Simulation summary

- SnSi₃O₈ (Fmm2, orthorhombic): DFT-PBE (remark: doubtful) harmonic mean of the directional hole effective masses 1.832 m0
- 1T-HfSe2 (P-3m1), +1.6% uniaxial strain along [11-20]: DFT (LDA) lowest zone-centre optic mode frequency (negative when imaginary) 96.53 cm^-1
- Ga₂PSb (R3m, rhombohedral), with the lattice vectors of Ga₂AsSb: PBE+D3(BJ) density of states within about 0.2 eV of the Fermi energy 0.060 states/eV per atom
- Ag2InGaS4 (I-4), at 4 GPa: DFT-PBE volume 22 Å3/atom
- SnPb₄Se₅ (R3̄m, rhombohedral), -0.5% (0001) biaxial strain: DFT-PBEsol volume 28 Å3/atom
- AlGaP₂ (P4̄m2, tetragonal): DFT-PBEsol mass density 3.251 g cm⁻³, mean nearest-neighbour distance 2.361 Å, lattice parameter a 3.857 Å, unit-cell edge length c 5.447 Å, avg. NN distance at the P site (4 neighbors) 2.361 Å
- Al₂Os (I4/mmm, tetragonal), +1.6% (001) biaxial strain: DFT-PBE lowest zone-centre optic mode frequency (negative when imaginary) 225.9 cm^-1
- SnGe₄SeTe₄ (Cm, monoclinic), -2% (100) biaxial strain: r2SCAN+rVV10 lattice parameter a 7.361 Å, lattice parameter b 4.095 Å, unit-cell edge length c 17.88 Å, mass density 6.188 g cm⁻³, mean nearest-neighbour distance 2.784 Å, minimum first-shell distance around Ge 2.783 Å
- ReVMo₂S₈ (P6̄m2, hexagonal), +1% (0001) biaxial strain: PBE+D3(BJ) (remark: doubtful) spin polarization near the Fermi level 6.08 %
- BaSrTi2O6 (Imm2), +3.6% biaxial strain in the (010) plane, other dimensions held: DFT-PBE electron effective mass 1.05 m0
- Sn₂CuSbBr₈ (P4mm, tetragonal): DFT-PBE theoretical VBM–CBM gap 0.5 eV
- In₃Au (P6₃/mmc, hexagonal), with the lattice vectors of NiIn₃: DFT-PBE (remark: doubtful) density of states within about 0.2 eV of the Fermi energy 0.405 states/eV per atom
- 4H-SiC (P63mc), +0.75% biaxial strain in the (0001) plane: vdW-DF-C09 volume 11 Å3/atom [measured: unstrained SiC (R3m): volume 10.36 Å³/atom (diffraction)]
- arsenic trisulfide, 2D sheet, in-plane uniaxial ε = +1%, ⊥ shortest lattice translation: PET-MAD-S 1.6 (machine-learned potential) E(ε) − E(0) 0.174 meV per atom, uniaxial stress (tension positive) 0.102 N/m
- Sr₆N₂BiAs (Fm3̄m, cubic): PET-OMAD-S (machine-learned potential) arithmetic mean of the Voigt and Reuss shear moduli 42.59 GPa, isotropic Young's modulus in the Voigt–Reuss–Hill (VRH) scheme 95.35 GPa, C11 106.9 GPa, C12 9.17 GPa, C44 38.85 GPa, ν_H 0.119
- silica (Imma, orthorhombic): CHGNet 0.3.0 (machine-learned potential) lowest zone-centre optic mode frequency (negative when imaginary) 54.68 cm^-1